Experimentally, In2Ba2O5 (Ima2) has an optical gap of 2.94 eV (at an unstated temperature, by diffuse reflectance spectroscopy, on a polycrystal). HSE gives Tl on the In site (4-fold site) in In2Ba2O5 in Ima2 (12.5% Tl-doped) a calculated largest spacing between adjacent energy levels near the Fermi level of 2.058 eV and a calculated E_LUMO − E_HOMO of 2.058 eV. PBEsol+D4 predicts that the (100) surface of CaAl4 in I4/mmm (4.3 Å film) has a work function φ of 4.0 eV. HSE predicts that a (1 0 0)-oriented AgTi3 surface in P4/nmm (d_slab = 7.2 Å) (remark: doubtful: the cells may differ in a second way, such as a distortion that only some of them made, so their differences needn't come from the stated change) has a density of states within about 0.2 eV of the Fermi energy of 0.535 states/eV per atom. PET-OMat-S (machine-learned potential) gives NiSrGe3 in I4mm an average volume per atom of 19 A^3/atom.